First-principles data

As4U3 [I-43d] by r²SCAN -> mean density of states in a window of roughly ±0.4 eV centred on EF 0.986 states/eV per atom, spin polarization P close to the Fermi level 83.72 %, highest spin magnetic moment among all atomic sites 2.026 Bohr magnetons; vs observed: ordered moment 1.85 μB (single crystal, for U, 4 K, magnetisation along the [111] easy axis)
HgSbP [P3m1], (11-20) surface, 3.8 Å film by N12-SX -> theoretical band gap Eg 1.1 eV
SrCaMg8Ge6 [I4/mmm] by WC -> average volume per atom 22 Å³ per atom
CoRh2Se6, (100)-oriented film, roughly 9 angstroms thick, using the ordered phase's crystallographic axes by PBEsol (remark: doubtful: the average over energy may be far from the value at the Fermi level itself, and can even change the other way) -> mean density of states in a window of roughly ±0.2 eV centred on EF 0.655 states/eV per atom
ORuZr3 (110) surface [Cmcm], thickness t = 9.4 Å by PBEsol -> electron work function 3.3 eV
Al4SeS5 [Cm] by LDA -> formation energy -1.2 eV atom⁻¹
Au2In (101) surface [I4/mcm], thickness t = 11.4 Å by HSE12s -> theoretical band gap Eg 0.0 eV
SeZr3, (110)-oriented film, ~8 Å thick, outermost Zr replaced by Hf by PBEsol -> electron work function 3.5 eV
Au3Mg2SnSr3 (110) surface [Amm2], thickness t = 8.2 Å by HSE03 -> theoretical band gap Eg 0.0 eV
GaPd6Sr2 [C2/m] by PBEsol -> mean density of states in a window of roughly ±0.4 eV centred on EF 0.390 states/eV per atom, modulus of rigidity (Hill average) 36.66 GPa, E_Hill 98.45 GPa, highest Γ-point phonon frequency of the simulation cell 253.9 cm-1, Poisson's ratio (Voigt–Reuss–Hill average) 0.343, speed of sound (longitudinal, polycrystalline) 4.181 km s⁻¹
barium bismuth oxide (BaBiO3) [P-1], Pb_Bi (site 2 of 2), 1 of 6 replaced by PBEsol -> cell length a 6.109 Å, b 6.112 Å, cell parameter along the c axis 6.124 Å, average bond length at the dopant site (6 nearest neighbors) 2.187 Å, lattice volume change on a per-atom basis -0.741 %
Cd2MgS6Zn3 [P31m] by r²SCAN -> formation energy -1.0 eV atom⁻¹